formula, symmetry, case, method, formation energy per atom [eV per atom], measured
In₃₂P₃₁O, P-43m, -, r²SCAN+rVV10, -0.36, -
Ir₃Sn₇, Im-3m, -, r²SCAN, -0.24, -
chalcopyrite AgAlSe₂, -, -, r²SCAN+rVV10, -0.71, -
MnPdAs, P-62m, -, r²SCAN, -0.43, -
Mg2Si, Pnma, -, r²SCAN, -0.12, Mg2Si (Fm-3m): formation enthalpy -67 kJ/mol
ordered Ca₂Sn₀.₁₂₅Si₀.₈₇₅O₄, P1, no spin, r²SCAN, -3.21, -
geikielite (MgTiO3), R-3, -, HSEsol, -3.19, "formation enthalpy -1570 kJ/mol (298 K, Kubaschewski's thermochemical tables)"
alpha-NaOH, -, -, r²SCAN+rVV10, -1.46, "formation enthalpy -426.6 kJ/mol (α, 298 K)"
Cd2Si2AsP3, C2, -, r²SCAN, -0.27, -
pyrochlore Lu₂Ru₂O₇, -, -, r²SCAN, -2.42, -
double perovskite Ba₂ScSbO₆, -, -, r²SCAN+rVV10, -3.04, -
Mg2C, Fm-3m, -, r²SCANh, 0.16, -
PdSnSe, P213, -, r²SCAN, -0.51, -
MgNb8O14, Pbam, -, r²SCAN, -2.60, -
Al32O, P-43m, no spin, r²SCAN, -0.11, -
Sr15Ni16ZrO48, P1, -, r²SCAN+U, -1.88, -
RhPd₃, I4/mmm, -, r²SCAN, 0.06, -
Lu₂MnTiO₆, P2₁/c, -, HSE, -3.19, -
PbMg₁₂Cd₃Te₁₆, I-43m, -, HSEsol, -0.87, -
monoclinic Ba₂MgSi₂O₇, -, -, r²SCAN, -3.22, -
Hf₂Pt₃, I4/mmm, -, r²SCAN+rVV10, -1.18, -
CaHg₃Sn, I4mm, -, r²SCAN, -0.23, -
NaSrMo₂O₆, P4/mmm, no spin, r²SCAN+rVV10, -2.48, -
KGdMo2O8, P-1, -, r²SCAN+U, -2.52, -